Computed values

Crystal, Symmetry, Functional, net magnetization [μB per atom], experiment
rhombohedral silver chromium diselenide, R3m, r²SCAN, 0.00, "saturation moment per atom 0.7 μB (hexagonal delafossite-type, polar R3m, single crystal, in a saturating field, pulsed-field magnetization)"
orthorhombic Ba3 F10 Nb1, Cmcm, r²SCAN, 0.07, -
tetragonal Ba1 Ce2 Mn1 S5, I4/mcm, r²SCAN, 0.22, -
orthorhombic Ca1 O4 V2, C222₁, r2SCAN+U, 0.00, -
monoclinic EuCOB, Cm, r²SCAN, 0.33, -
monoclinic Mn1 O6 Y2 Zn1, P2₁/c, r2SCAN+U, 0.30, -
Ba3MnSb2O6, P-3m1, r2SCAN+U, 0.00, -
rhombohedral Ba3 Ca1 O6 Rh1, R3̄c, r²SCAN, 0.09, -
orthoferrite ytterbium ferrite, -, r2SCAN+U, 0.00, "saturation moment per atom 0.009 μB (orthoferrite, in a saturating field, weak ferromagnetic moment of canted antiferromagnet)"
CuRh(SO4)2, C2/m, r²SCAN, 0.00, -
VB2O4, C2/c, r2SCAN+U, 0.00, -
hexagonal Al1 Co1 La3 S7, P6₃, r²SCAN, 0.00, -